Simulation summary

Crystal  Symmetry  Case  measured  Functional  Remark  Result
Ca$_{2}$Pd$_{4}$In$_{3}$  #12  -  -  r²SCAN  -  shear modulus 22 GPa; Young's modulus 57 GPa
Cu$_{2}$SiTe$_{3}$  #9  -  -  r²SCANh  -  calculated band gap 0.94 eV
GaSe  #186  temperature: 300, grain: 20  GaSe (P-6m2): thermal conductivity = 16.2 W/(m K) (single crystal, in the basal plane, 300 K, read from curves of Guseinov & Rasulov 1966)  Boltzmann equation in PET-MAD, on a structure that the potential relaxed and DFT didn't  -  mean lattice thermal conductivity at 300 K by the Boltzmann equation in a learned potential 20.53 W/(m K); lattice thermal conductivity in its best direction at 300 K by the Boltzmann equation in a learned potential 30.16 W/(m K); lattice thermal conductivity in its worst direction at 300 K by the Boltzmann equation in a learned potential 1.28 W/(m K); ratio of the best direction's lattice thermal conductivity to the worst's at 300 K by the Boltzmann equation in a learned potential 23.64; mean lattice thermal conductivity with one isotope of each element at 300 K by the Boltzmann equation in a learned potential 21.64 W/(m K); mean width of the phonons, as a share of their frequency, at 300 K by the Boltzmann equation in a learned potential 0.70 %
AgMg$_{2}$GaS$_{4}$  #31  (010) surface  -  r²SCAN  -  surface energy 0.53 J/m2
CrV(P2O7)2  P1  -  -  r²SCAN+U  without scattering by spins  lattice thermal conductivity along a at 600 K by the Boltzmann equation in r2SCAN+U 2.64 W/(m K); lattice thermal conductivity along b at 600 K by the Boltzmann equation in r2SCAN+U 2.17 W/(m K); lattice thermal conductivity along c at 600 K by the Boltzmann equation in r2SCAN+U 1.82 W/(m K); lattice thermal conductivity in its best direction at 600 K by the Boltzmann equation in r2SCAN+U 2.73 W/(m K); mean lattice thermal conductivity with one isotope of each element at 600 K by the Boltzmann equation in r2SCAN+U 2.15 W/(m K)
half-Heusler ThNiSn  -  (100) surface, no spin  -  r²SCAN  -  work function 3.61 eV
SrBiO3  P21/c  -  -  derived from HSE06, and from the Bethe-Salpeter equation (on r²SCAN's bands, from G0W0's gap), with any spin-orbit correction  -  photon energy of the first bright exciton, with its try's spin-orbit shift 1.80 eV
RbUO$_{3}$  #221  temperature: 300  -  HSE  without scattering by spins  lattice thermal conductivity in its best direction at 300 K by the Boltzmann equation in HSE06 5.88 W/(m K); mean lattice thermal conductivity with one isotope of each element at 300 K by the Boltzmann equation in HSE06 5.91 W/(m K); lattice thermal conductivity along a at 300 K by the Boltzmann equation in HSE06 5.88 W/(m K); lattice thermal conductivity along b at 300 K by the Boltzmann equation in HSE06 5.88 W/(m K); lattice thermal conductivity along c at 300 K by the Boltzmann equation in HSE06 5.88 W/(m K)
KBaGa  #63  -  -  r²SCAN, from the optical spectrum  -  plasma energy of the free electrons 1.98 eV
boron subarsenide (B$_{6}$As)  -  -  -  r²SCAN  -  electronic permittivity by r2SCAN 7.41
Li$_{11}$TiSb$_{5}$  #8  -  -  r²SCAN  -  formation energy -0.68 eV/atom
Ga4GeS4  Pa-3  temperature: 500  -  r²SCAN+rVV10  -  lattice thermal conductivity in its best direction at 500 K by the Boltzmann equation in r2SCAN 5.01 W/(m K); mean lattice thermal conductivity with one isotope of each element at 500 K by the Boltzmann equation in r2SCAN 5.07 W/(m K); share of the heat-carrying phonons' scattering that is by four-phonon collisions at 500 K by the Boltzmann equation in r2SCAN 6.5 %; free path beyond which half of the heat is carried at 500 K by the Boltzmann equation in r2SCAN 164.4 nm; lattice thermal conductivity along a at 500 K by the Boltzmann equation in r2SCAN 5.01 W/(m K); lattice thermal conductivity along b at 500 K by the Boltzmann equation in r2SCAN 5.01 W/(m K)
zinc-blende HgTe  -  -  volume = 34.01 Å³/atom (diffraction)  r²SCAN  -  volume 35.5 Å³/atom
MgZnS$_{2}$  #33  carriers: electrons  -  full matrix elements in PBEsol, on HSE06's bands  -  electron mobility from full matrix elements 280 cm²/(V s)
In3GaTi2O10  P21  -  -  r²SCAN+U  -  formation energy -2.48 eV/atom
Li$_{2}$PbHfF$_{8}$  #82  -  -  PBE0  -  net magnetic moment 0.00 μB/atom